When the band of the O-H stretch of hydrogen-bonded OH bonded to two Al (the 2nd highest in wavenumber of 3 such; one mode per cell) at the reacting site after the step O-H* + SiMe3Cl → O-SiMe3* + HCl on hydroxylated α-Al2O3(0001) surface with 15.3 bridging OH groups per nm² (cell area 1.4 nm²) is calculated with HSE06-D3(BJ) (remark: not checked against measurements; the product may have lower forms), the per-cell infrared absorption intensity for light polarized normal to the surface is 0.8 km/mol.

We ran PBE0-D3(BJ)//ωB97X-D3(BJ) on the gas-phase dissociation nPrCHO → CH2CHO + C2H5 (parent molecule: butanal) (remark: not checked against measurements) and found that its ΔE_diss(0 K) is 3.32 eV.

When PdSrGe3 (I4mm) is calculated with r2SCAN meta-GGA, the lattice parameter along the a axis is 4.488 Å and the lattice constant c is 10.255 Å. When PdSrGe3 (I4mm) is measured, a = 4.468 Å (X-ray powder diffraction).

We ran HSE06-D3(BJ)//r²SCAN+rVV10 on the reaction Ni(PMe3)* + PMe3(g) → Ni(PMe3)2* at a top Ni atom (originally bonded to 5 Cl) on NiCl2 (10-14) surface (1.44 nm² surface cell) (remark: not checked against measurements; another spin state is close in energy) and found that its ΔE of ligand uptake is -0.09 eV.

We ran HSE06 on r²SCAN geometries on an O atom (bonded to 2 In and 1 Ga at 1.80 to 2.24 Å) in amorphous InGaZnO_x (In/Ga/Zn molar ratio 1/3/2) (pristine, quenched model 4) (remark: such values missed their lab check; a learned potential made the glass) and found that its ¹⁷O QCC (C_Q) is 5.57 MHz.

When F trapped at a vacancy of N in TiN (Fm-3m) (F next to 6 Ti and 12 N) is calculated with r2SCAN meta-GGA, the d_min(F-Ti) is 2.31 Å, the d_min(F-N) is 2.98 Å and the off-centre distance of fluorine from the closest ideal nitrogen site (vacated) is 0.00 Å.

We ran r²SCAN+rVV10 on FeCl2(10-14) (1.50 nm² cell) and found that its energy of the slab's highest occupied electronic state, with the vacuum level at zero is -5.53 eV and its LUMO energy of the slab with respect to the vacuum level is -4.80 eV.

When sigma-5 (310)[001] symmetric tilt grain boundary in fcc Ag with Te impurity (replacing Ag at the most compressed boundary site, coverage of one solute atom per 1.07 nm²) is calculated with r2SCAN meta-GGA (remark: this method missed its lab check), the segregation energy ΔE_seg from a bulk Ag substitutional site (negative if bound) is 0.10 eV.

When F_Te in α-germanium telluride (R3m) (Δμ_i = 0 for all elements, relative to the elemental phases) is calculated with rev-vdW-DF2 with HSE06 band edges (remark: not checked against measurements), the defect formation energy at mid-gap is -1.50 eV and the stable charge state q at midgap E_F is 1 e.

We ran rev-vdW-DF2//r²SCAN+rVV10 on the etch step *AuCl + *Cl → AuCl2(g) (the Au is an adatom, and takes Cl from the terrace) on Au(111) whose terrace holds 5.2 Cl atoms per nm² (1.16 nm² surface cell) (remark: not checked against measurements; its electronic state is in doubt; the open-shell product is less sure) and found that its ΔE to the separated products is 1.74 eV and its energy of the desorbed gaseous product relative to its adsorbed state is 2.50 eV.

When AlH2(acac) on Al3Sc(111) terminated by both Al and Sc (acac: acetylacetonate) is calculated with rev-vdW-DF2 (remark: this method missed its lab check on binding energies), the harmonic Gibbs free energy of adsorption at 10 Pa and 200 °C is -0.29 eV, the harmonic Gibbs free energy of adsorption at 10 Pa and 300 °C is 0.03 eV and the harmonic Gibbs free energy of adsorption at 10 Pa and 400 °C is 0.34 eV.

We ran r²SCAN+rVV10 on an unsupported MgO(210) film (NaCl structure, Fm-3m, 16 cation layers) (unpassivated) (remark: not checked against measurements) and found that its surface stress f along the 4.19 Å cell axis (f > 0 for tension) is 4.86 N/m, its surface stress τ transverse to the 4.19 Å unit-cell edge (τ > 0 tensile) is -1.82 N/m and its shear surface stress abs(f_12) (axis 1 along the 4.19 Å lattice vector) is 0.00 N/m.

We ran r²SCAN+rVV10 on isopropoxodimethylaluminium adsorbed on a full inhibitor layer of acetic acid (bound by AcOH → C2H3O2* + ½ H2; 6.7 per nm²) on bare Cu(111) slab (1.48 nm² supercell) (remark: not checked against measurements; the inhibitors move aside, over an unknown barrier) and found that its adsorption energy for molecular (undissociated) adsorption, negative if favorable is -0.78 eV.

We ran ωB97X-D3(BJ) on gaseous Mo(NtBu)Cl⁺ (triplet, cation of: (tert-butylimido)chloromolybdenum) and found that its Mo–N distance is 1.656 Å, its Mo–Cl distance is 2.217 Å and its ∠Cl–Mo–N is 108 °.

We ran harmonic transition-state theory on rev-vdW-DF2 on the surface reaction Al(CH3)2Cl(ads) → Al(CH3)2(ads) + Cl(ads) on NiAl(110) (Al/Ni termination, Al precoverage 12.8 nm⁻²) (surface cell area 0.94 nm²) (remark: this method missed its lab check on clean surfaces' barriers; may be too fast, as any rise to the separated fragments isn't counted; further bonds break past the saddle) and found that its base-10 logarithm of the forward reaction rate constant in s⁻¹ at 200 °C is 8.9, its base-10 logarithm of the forward reaction rate constant in s⁻¹ at 300 °C is 9.6, its base-10 logarithm of the forward reaction rate constant in s⁻¹ at 400 °C is 10.0 and its log10 of the reactive uptake coefficient per gas-surface collision at T = 300 °C is 0.0.

When a 6-atom Pt cluster on monolayer MoS2 (lowest form found, unreacted with the surface) is calculated with rev-vdW-DF2 (remark: the same calculation in r2SCAN+rVV10 missed its lab check; the program warned about an electronic state), the average binding energy per atom of the supported cluster, free-atom reference (positive = bound) is 4.11 eV.